Simulation summary

LiO6Ti2Y (R3, No. 146); HSE06 hybrid DFT; calculated VBM–CBM gap 4.8 eV
NbPd3Ta (P4mm, No. 99), on the lattice of TaNbNi3; r2SCAN meta-GGA; calculated VBM–CBM gap 0.0 eV
Al3As2GaPSb (Imm2, No. 44), Imm2 order with 100% unlike pairs; HSE06 hybrid DFT; formation energy from the elements -0.5 eV atom⁻¹
SrCaO2 (P-3m1); MGGAC; harmonic mean of the directional hole effective masses 0.919 m_e
BF15O3Te3 (P63/m, No. 176), +1.5% biaxial strain in the (0001) plane; HSE06+D3; strain along the (0001) plane normal -0.071 %
AlCr4Fe2Ga (Pmmn, No. 59); r2SCAN meta-GGA; length of lattice vector a 2.857 Å; b 3.892 Å; c-axis lattice parameter 16.35 Å; calculated density 7.608 g/cm³; average distance from each atom to its closest neighbor 2.416 Å; distance from gallium to the closest atom in its first coordination shell 2.414 Å
FeNiPt2 (P4/mmm, No. 123), -0.75% biaxial strain in the (001) plane; HSE06 hybrid DFT; density of electronic states g(E) within roughly 0.2 eV on either side of the Fermi level 0.270 states/eV per atom; spin polarization near the Fermi level -35.69 %; highest spin magnetic moment among all atomic sites 3.729 Bohr magnetons
Ca2Se4Si (Cmmm, No. 65); HSEsol; calculated minimum direct band gap 0.798 eV; 50th-percentile optical transition energy 6.143 eV
TaTi2 (Fd-3m, No. 227); rev-vdW-DF2+SOC; calculated VBM–CBM gap 0.0 eV
C2H2N2S (Pnma, No. 62), at 2 GPa; r2SCAN meta-GGA; calculated minimum direct band gap 2.398 eV
CrFe3 (R-3m, No. 166); DFT (PBEsol); density of electronic states g(E) within roughly 0.2 eV on either side of the Fermi level 1.059 states/eV per atom; mean carrier speed at the Fermi energy 3.023 10⁵ m/s; spin polarization near the Fermi level 25.55 %; highest spin magnetic moment among all atomic sites 2.083 Bohr magnetons
Cl3CsGa (Pm-3m, No. 221), started as Pm-3m; r2SCAN meta-GGA; length of lattice vector a 5.145 Å; calculated density 3.766 g/cm³; average distance from each atom to its closest neighbor 2.786 Å; closest interatomic contact involving gallium 2.573 Å
NbSTe (Imma, No. 74); DFT (PBEsol); formation energy from the elements -0.5 eV atom⁻¹
CdCu2S2Se2Si (Fmm2, No. 42); OFR2; harmonic mean of the directional hole effective masses 0.431 m_e
Ba2Mg4PbSn3 (P-4m2, No. 115); DFT (PBEsol); density of electronic states g(E) within roughly 0.2 eV on either side of the Fermi level 0.202 states/eV per atom
Ce2Cl2Ge (P-3m1, No. 164); r2SCAN+D3(BJ); calculated VBM–CBM gap 0.0 eV
Co5PdPt2 (R3m, No. 160), spins alternating (11-20) planes; DFT (PBEsol); density of electronic states g(E) within roughly 0.4 eV on either side of the Fermi level 1.921 states/eV per atom; highest spin magnetic moment among all atomic sites 1.531 Bohr magnetons
Al4CoGe2Sc2 (I4/mmm, No. 139), -3.6% biaxial strain in the (100) plane; PET-OMat-S (machine-learned potential); strain energy 31.91 meV per atom; ⟨σ_∥⟩ (tension positive) -8.961 GPa
CuV (P4/mmm, No. 123); v2-sregTM; density of electronic states g(E) within roughly 0.2 eV on either side of the Fermi level 1.236 states/eV per atom; mean carrier speed at the Fermi energy 3.700 10⁵ m/s
La2NiSnO6 (P4/mmm), at 1.5 GPa; DFT-LDA; density of electronic states g(E) within roughly 0.2 eV on either side of the Fermi level 0.149 states/eV per atom; spin polarization near the Fermi level -0.13 %; highest spin magnetic moment among all atomic sites 0.467 Bohr magnetons
rock-salt InP; PET-OMAD-S (machine-learned potential); cell volume per atom 20 Å³/atom; vs measured: InP (F-43m): volume 25.03 Å³/atom (diffraction)
Ru2WZn (Fm-3m, No. 225); DFT (PBEsol); bulk modulus 285 GPa
CaYPTe (R3m), on the lattice of CaLaPTe; DFT (PBEsol); average distance from each atom to its closest neighbor 2.977 Å; avg. NN distance at the Y site (6 neighbors) 3.020 Å
Ag12Al5In (P-62m, No. 189); MACE-MPA-0 (machine-learned potential); C44 22.62 GPa; VRH Poisson's ratio 0.348; polycrystalline longitudinal elastic wave velocity v_l 3.886 km/s; transverse acoustic velocity v_T in polycrystalline form 1.875 km/s; Debye temperature Θ_D from the average sound velocity 242.3 K
Ba2BiFeO6 (Fm-3m, No. 225); r2SCAN meta-GGA (remark: not the ground state); cell volume per atom 14 Å³/atom
Cl6InNa3 (R3, No. 146); r2SCAN+SOC; cell volume per atom 25 Å³/atom
CdPb3Zn4Se8 (P3m1), on the lattice of CdHg3Zn4Se8; vdW-DF3-opt1; calculated minimum direct band gap 1.085 eV
CaCs2S4Zn2 (C2/m, No. 12); r2SCAN+SOC (remark: doubtful); harmonic mean of the directional hole effective masses 0.882 m_e
HfSe3Sr (Amm2, No. 38); WC (remark: doubtful: it includes the strain energy of another functional's geometry); formation energy from the elements -1.5 eV atom⁻¹
scheelite-type CaMoO4 (I41/a); r2SCAN meta-GGA (remark: doubtful: it includes the strain energy of another functional's geometry); formation energy from the elements -2.8 eV atom⁻¹; vs measured: formation enthalpy -369.5 kcal/mol, or -2.671 eV/atom (298 K)
Ba4Ni (Pm-3m, No. 221); DFT (PBEsol); bulk modulus 15 GPa
Nb6InSn (Pm-3); HSE06 hybrid DFT; calculated VBM–CBM gap 0.0 eV